Calculated properties

1. cubic barium metaplumbate in Pm-3m: SevenNet-l3i5 (machine-learned potential) longitudinal speed of sound in a polycrystal 4.822 km/s, transverse speed of sound in a polycrystal 2.765 km/s, elastic Debye temperature 358.8 K; vs experiment: BaPbO3 (phase not stated): Debye temperature 166 K (oxygen-deficient, n-type)
2. Sn4SSe2Te in Pm, with the lattice vectors of Ge4SSe2Te: rev-vdW-DF2 mean distance to the nearest neighbour 2.717 Å, mean distance from the Sn site to its 3 nearest neighbours 2.764 Å
3. MnHgTe2 in Pmmm: LAK net moment 0.00 μB/atom
4. LiNbO3-type lithium tantalate, uniaxial strain ε = +1% along [11-20]: PBE0@PBE calculated band gap 6.29 eV; vs experiment: unstrained LiTaO3 (R3c): band gap 4.5 eV (UV absorption edge)
5. berthierite (FeSb2S4), -1.2% (001) biaxial strain: DFT-r2SCAN longest distance from Fe to its first shell of neighbours 2.371 Å, strain normal to the (001) plane 1.025 %
6. copper aluminum oxide in P3m1: MACE-MPA-0 (machine-learned potential) elastic constant C44 24.67 GPa
7. ordered Mg0.25Zn0.75S in Cm: DFT-PBEsol mean distance from the S site to its 4 nearest neighbours 2.354 Å
8. ordered Ge0.25Si0.75 in P-4m2: AM05 elastic constant C33 141.7 GPa, elastic constant C44 70.04 GPa
9. ZnMg2O3 in P3m1, -0.8% (0001) biaxial strain: rigid-ion Morse (force field) energy relative to the unstrained cell 0.678 meV/atom, mean in-plane stress, positive in tension -1.184 GPa
10. In4Te2SeS in P3m1, P3m1 ordered phase, 0% dissimilar pairs: PBE+D3(BJ) lattice constant a 4.132 Å, lattice constant c 16.83 Å, density 5.509 g/cm³, mean distance to the nearest neighbour 2.717 Å
11. ordered Mg0.4Hg0.6Te in Imm2: PBEsol0 calculated smallest direct gap 1.610 eV
12. germanium selenide, 2D sheet: LAK calculated band gap 0.76 eV
13. ordered Mg0.5Zn0.5O in P-4m2, +0.5% (001) biaxial strain: PET-MAD-S 1.6 (machine-learned potential) (remark: without LO-TO splitting) top optical phonon 544 cm-1
14. SnWS4 in Pmn2_1: DFT (LDA) density of states within about 0.4 eV of the Fermi level 0.334 states/eV per atom
15. anti-Ruddlesden-Popper Ca4Sb2O in I4/mmm, -0.8% biaxial strain in the (001) plane: PBE+D3(BJ) hole mass (harmonic mean over directions) 0.241 m_e, energy relative to the unstrained cell 1.235 meV/atom, mean in-plane stress, positive in tension -1.013 GPa
16. NiAs-type PtSb: DFT-PBE volume 21.4 Å³/atom; vs experiment: volume 20.10 Å³/atom (diffraction)
17. RbO in P6_3/mmc: HSE06@PBE calculated smallest direct gap 4.278 eV
18. ZnPbS2 in Pmmn: DFT-PBEsol volume 20.8 Å³/atom
19. InPdK in F-43m: PBE+rVV10L calculated band gap 0.00 eV
20. TlIn in P4/mmm: DFT-PBE volume 29.0 Å³/atom
21. zinc silicon nitride in R3m: HSE06@PBE calculated band gap 2.20 eV
22. ordered Ge0.5Si0.5O2 in Cmmm: PBE0@PBE calculated band gap 5.81 eV
23. WMoS4, sheet: DFT (LDA) (remark: without LO-TO splitting) top optical phonon 465 cm-1
24. AgNaCl2 in P3m1: DFT-PBEsol volume 21.0 Å³/atom